Calculated properties

At the LDA level, HfRuIrAl (F-43m, No. 216) shows a formation energy of -0.98 eV per atom.
According to PBEsol, LaPtSn3 (I4mm, No. 107) has a bulk modulus of 81 GPa.
According to PET-MAD-S 1.6 (machine-learned potential), Nb3AsP2 (Fdd2, No. 43) has a formation energy of -0.99 eV per atom.
At the optB88-vdW level, α-Ti (sheared by +4.5% between the [11-20] and [1-100] axes) shows a density of states within about 0.2 eV of the Fermi level of 1.226 states/eV per atom, a mean Fermi velocity of 2.582 10⁵ m/s, an energy relative to the unstrained cell of 5.558 meV/atom and a shear stress of 2.021 GPa.
At the r2SCAN+rVV10 level, NaRhF6 (R-3, No. 148) shows a volume of 13.3 Å³ per atom.
At the HSE06 level, Ga5In2As4Sb3 (R3m, No. 160) shows a calculated band gap of 0.00 eV.
According to r2SCAN, Ba3SrO4 (Pm-3m, No. 221) has a volume of 20.4 Å³ per atom.
According to PET-OMAD-S (machine-learned potential), In3AlP2 (Ibam) has a volume of 23.0 Å³ per atom.
Measurements on BaTiO3 (R3m) find a volume of 12.84 Å³/atom (diffraction). At the BEEF-vdW level, rhombohedral BaTiO3 shows a volume of 13.6 Å³ per atom.
At the PET-MAD-S 1.6 (machine-learned potential) level, HfMo2VC4 (P4/mmm) shows an elastic constant C44 of 89.30 GPa, a Poisson's ratio (Hill average) of 0.313, a longitudinal speed of sound in a polycrystal of 6.922 km/s, a transverse speed of sound in a polycrystal of 3.613 km/s and an elastic Debye temperature of 550.1 K.
When unstrained AgAlO2 (P63/mmc) is measured, the volume is 11.09 Å³/atom (diffraction). According to r2SCAN, alpha-AgAlO2 ((0001)-plane biaxial strain: +0.8%) has a volume of 11.2 Å³ per atom.
According to PBEsol, CaZr2Pt2 (I4/mmm, No. 139) has a bulk modulus of 116 GPa.